Simulation summary

Sn$_3$GeSe$_4$ (P4/mmm) by r2SCAN -> density 5.956 g/cm³, mean distance to the nearest neighbour 2.904 Å, lattice constant a 4.181 Å, lattice constant c 11.88 Å, mean distance from the Sn site to its 6 nearest neighbours 2.972 Å
YPtBi (F-43m) by SevenNet-0 (machine-learned potential) (remark: without LO-TO splitting) -> top optical phonon 134 cm-1
Ba$_2$NbTiO$_6$ (P4/mmm), +6.75% shear, axes [100] and [001] by PET-OMat-S (machine-learned potential) -> lowest optical phonon at the zone centre (negative if imaginary) -95.28 cm⁻¹
Zr$_4$AlN$_3$ (P6$_3$/mmc) by PET-MAD-S 1.6 (machine-learned potential) -> lowest optical phonon at the zone centre (negative if imaginary) 49.72 cm⁻¹
PtCu$_2$Al$_6$ (P$\bar{3}$m1) by PET-OMat-S (machine-learned potential) -> bulk modulus 102 GPa
CdHg2 (P6/mmm) by rVV10 -> volume 25.8 Å³/atom
CaMgAsI (Pmm2), +1% biaxial strain in the (001) plane by PET-OMat-S+D3(BJ) (machine-learned potential) (remark: without LO-TO splitting) -> top optical phonon 336 cm-1
tetragonal BaTiO3 (P4mm) by GLLB-SC -> computed smallest direct gap 4.064 eV; vs lab value: smallest direct gap = 3.13 eV (tetragonal, single crystal, 298 K, from k^2 extrapolation, optical absorption edge)
InSc$_3$N$_4$ (Pmmn) by r2SCAN+rVV10 -> computed smallest direct gap 1.827 eV
MnCoPd$_3$Ni$_3$ (P4mm), +1% [001] uniaxial strain by PBE -> net moment 1.04 μB/atom
MgCo2O3 (P3m1) by PBEsol -> volume 11.3 Å³/atom
Cu$_2$SnMoS$_6$ (R3) by revPBE -> density of states within about 0.2 eV of the Fermi level 0.336 states/eV per atom
cubic TaN by AM05 -> volume 10.4 Å³/atom; vs lab value: TaN (P6/mmm): volume = 11.31 Å³/atom (diffraction)
Cd$_2$ZnS$_3$ (P3m1), using the Cd$_2$ZnSe$_3$ cell parameters by rSCAN -> computed smallest direct gap 1.240 eV
Pb$_2$ZrTiO$_6$ (P4/mmm) by PBE -> computed smallest direct gap 1.585 eV
CdZn$_2$S$_2$Te (P3m1), -1% isotropic strain within the (11$\bar{2}$0) plane by PBEsol -> strain normal to the (11-20) plane 1.033 %
Nb$_2$PtPdSi$_2$ (Pmn2$_1$), +1% isotropic strain within the (001) plane by PBEsol -> lattice constant a 3.822 Å, lattice constant b 6.462 Å, lattice constant c 7.316 Å, density 9.990 g/cm³, mean distance to the nearest neighbour 2.483 Å, shortest distance from Nb to its first shell of neighbours 2.655 Å
SiGe (P6$_3$/mmc), +1.2% [11$\bar{2}$0] uniaxial strain by PET-OMat-S (machine-learned potential) (remark: without LO-TO splitting) -> top optical phonon 459 cm-1; vs lab value: Si0.5Ge0.5 (diamond-type random alloy, Fd-3m): highest zone-centre phonon = 490 cm⁻¹ (film, 300 K, Raman scattering)
Nb$_2$O$_5$ (I4/mmm) by PBE (remark: doubtful) -> mean electron mass 0.39 m_e; vs lab value: Nb2O5 (phase not stated): electron mass = 3 m_e (density-of-states)
InSc$_2$AlO$_6$ (R3) by HSE06 -> computed smallest direct gap 5.530 eV
BaAl$_4$ (I4/mmm) by SevenNet-l3i5 (machine-learned potential) -> lowest optical phonon at the zone centre (negative if imaginary) 33.74 cm⁻¹
cubic Ba$_2$YTaO$_6$ by PET-MAD-S 1.6 (machine-learned potential) -> volume 15.1 Å³/atom
In$_4$P$_2$AsSb (R3m), +0.8% isotropic strain within the (0001) plane by PBE -> energy relative to the unstrained cell 1.181 meV/atom, mean in-plane stress, positive in tension 0.800 GPa
TaWS$_4$ (P$\bar{6}$m2) by rVV10 -> elastic constant C33 60.36 GPa, elastic constant C44 10.09 GPa, Poisson's ratio (Hill average) 0.269